First-principles data

α-PbO2-type SnO2 in Pbcn by DFT-r2SCAN (remark: without LO-TO splitting) → highest zone-center phonon 744 cm⁻¹; vs experimental value: SnO2 (rutile, P42/mnm): highest zone-centre phonon 779.2 cm⁻¹ (powder, Raman)
InI<sub>3</sub>, nanosheet by PET-OMAD-S (machine-learned potential) (remark: without LO-TO splitting) → highest zone-center phonon 173 cm⁻¹
B1 VC by DFT-r2SCAN (remark: without LO-TO splitting) → highest zone-center phonon 542 cm⁻¹
Si<sub>5</sub>C<sub>3</sub> in P-43m by PET-OMAD-S (machine-learned potential) (remark: without LO-TO splitting) → highest zone-center phonon 682 cm⁻¹
YSc2AlN4 in I-4m2 by PET-MAD-S 1.6 (machine-learned potential) (remark: without LO-TO splitting) → highest zone-center phonon 632 cm⁻¹
NaInO<sub>2</sub> in R-3m by DFT-PBEsol (remark: without LO-TO splitting) → highest zone-center phonon 474 cm⁻¹
Al<sub>2</sub>SeS in P-6m2 by DFT (LDA) (remark: without LO-TO splitting) → highest zone-center phonon 487 cm⁻¹
B2 LiHg, keeping the LiIn lattice by DFT-PBEsol (remark: doubtful; without LO-TO splitting) → highest zone-center phonon 251 cm⁻¹
OsPb in P2<sub>1</sub>3 by DFT (LDA) (remark: without LO-TO splitting) → highest zone-center phonon 179 cm⁻¹
Bi<sub>2</sub>Te<sub>3</sub>, nanosheet by LAK (remark: without LO-TO splitting) → highest zone-center phonon 140 cm⁻¹
Mg<sub>2</sub>SSe in R-3m, ε<sub>biax</sub> = -2.4% in the (11-20) plane by PBEsol+D3(BJ) (remark: without LO-TO splitting) → highest zone-center phonon 374 cm⁻¹
t-SnBaF₄, +3% [110] uniaxial strain by PBE+D3(BJ) (remark: without LO-TO splitting) → highest zone-center phonon 444 cm⁻¹; vs experimental value: SnBaF4 (P4/nmm): highest zone-centre phonon 467 cm⁻¹ (powder, Raman at ambient pressure)
SnSi<sub>3</sub>O<sub>8</sub> in P3m1 by rigid-ion Morse (force field) (remark: without LO-TO splitting) → highest zone-center phonon 1134 cm⁻¹
YB<sub>6</sub> in Pm-3m by PET-MAD-S 1.6 (machine-learned potential) (remark: without LO-TO splitting) → highest zone-center phonon 1376 cm⁻¹
InGaS<sub>3</sub> in R3c, ε<sub>biax</sub> = +3% in the (0001) plane by SevenNet-l3i5+D3(BJ) (machine-learned potential) (remark: without LO-TO splitting) → highest zone-center phonon 322 cm⁻¹
Al<sub>2</sub>O<sub>3</sub> in C2/m, keeping the Ga<sub>2</sub>O<sub>3</sub> lattice by PET-OMat-S+D3(BJ) (machine-learned potential) (remark: without LO-TO splitting) → highest zone-center phonon 711 cm⁻¹; vs experimental value: unstrained Al2O3 (corundum, R-3c): highest zone-centre phonon 751 cm⁻¹ (ceramic, Raman backscattering)
zinc-blende AlP in F-43m by DFT-PBE (remark: without LO-TO splitting) → highest zone-center phonon 428 cm⁻¹; vs experimental value: zone-centre TO phonon 54.6 meV (300 K)
SiO<sub>2</sub> in I4<sub>1</sub>/amd by DFT-PBE (remark: without LO-TO splitting) → highest zone-center phonon 899 cm⁻¹; vs experimental value: SiO2 (rutile (stishovite), P42/mnm): highest zone-centre phonon 967 cm⁻¹ (Raman scattering)
Co<sub>2</sub>Ni<sub>2</sub>SiGe<sub>3</sub> in Pm by SevenNet-l3i5 (machine-learned potential) (remark: without LO-TO splitting) → highest zone-center phonon 372 cm⁻¹
VRuSi in F-43m by PET-OMat-S (machine-learned potential) (remark: without LO-TO splitting) → highest zone-center phonon 274 cm⁻¹
SnHfGe<sub>2</sub> in R3m by MACE-MPA-0 (machine-learned potential) (remark: without LO-TO splitting) → highest zone-center phonon 186 cm⁻¹
Si<sub>5</sub>Ge<sub>3</sub> in P-43m, at a pressure of 2 GPa by DFT-PBEsol (remark: without LO-TO splitting) → highest zone-center phonon 479 cm⁻¹
Co2PdMn in P21/m by MACE-MPA-0 (machine-learned potential) (remark: without LO-TO splitting) → highest zone-center phonon 225 cm⁻¹
NaLiTi4O8 in F-43m by MACE-MPA-0 (machine-learned potential) (remark: without LO-TO splitting) → highest zone-center phonon 656 cm⁻¹